At the HSE06 level, CsHf4N5 (P6_3/mmc) shows a theoretical bandgap of 0.00 eV.
At the HSE06 level, BiAlO3 (Pcca) shows a theoretical bandgap of 3.54 eV.
At the HSE06 level, Ba3InS4Cl (I4/mcm) shows a theoretical bandgap of 3.86 eV.
At the r2SCAN level, La(O2)F (P21/m) (no spin) shows a theoretical bandgap of 2.72 eV.
At the HSE06 level, RbThSnP3 (Cmcm) shows a theoretical bandgap of 1.08 eV.
At the r2SCAN level, Pt5Au4B (Cmcm) shows a theoretical bandgap of 0.00 eV.
According to HSE06, dipotassium disilicate (I4/mcm) has a theoretical bandgap of 4.89 eV.
According to r2SCAN, Li29Zn2O(CN2)15(NH2) (P1) has a theoretical bandgap of 3.00 eV.
According to HSE06, SrHf2O5 (Amm2) has a theoretical bandgap of 5.30 eV.
At the HSE06 level, SrHfTeO6 (P312) shows a theoretical bandgap of 4.65 eV.
According to HSE06, YCu2ScTeSe3 (P3m1) has a theoretical bandgap of 1.39 eV.
At the HSE06 level, Zn4NiS5 (I-4) shows a theoretical bandgap of 2.15 eV.
At the HSE06 level, bismuth(II) oxide (R-3m) shows a theoretical bandgap of 0.07 eV.
According to HSE06, Nb3Mo18Tc4S47 (P31m) has a theoretical bandgap of 0.84 eV.
According to HSE06, Li4HfTiO6 (C2/c) has a theoretical bandgap of 5.08 eV.
According to HSE06, orthorhombic magnesium silicon nitride has a theoretical bandgap of 5.56 eV. Experiment gives it a band gap of 5.6 eV (wurtzite-type superstructure, orthorhombic, powder, X-ray absorption and emission spectroscopy).
At the HSE06 level, LiMgOF (P4/mmm) shows a theoretical bandgap of 7.26 eV.
According to HSE06, Sr12Al14O32Te (I-4) has a theoretical bandgap of 2.55 eV.
According to DD-RSH-CAM with spin-orbit coupling, Cu3Be2B3Te8 (P222_1) has a theoretical bandgap of 1.72 eV.
At the r2SCAN+U+rVV10 level, titanium oxynitrate (Cmc2_1) shows a theoretical bandgap of 2.51 eV.
According to G0W0 with spin-orbit coupling, Tl(SO4)F (C2/c) has a theoretical bandgap of 4.56 eV.
At the HSE06 level, Al2H6B3C3P5O20 (Cc) shows a theoretical bandgap of 6.56 eV.
At the r2SCAN level, Ni8O7 (R-3m) shows a theoretical bandgap of 0.93 eV.
At the r2SCAN+rVV10 level, BaLa3Ga4 (Pmmm) shows a theoretical bandgap of 0.00 eV.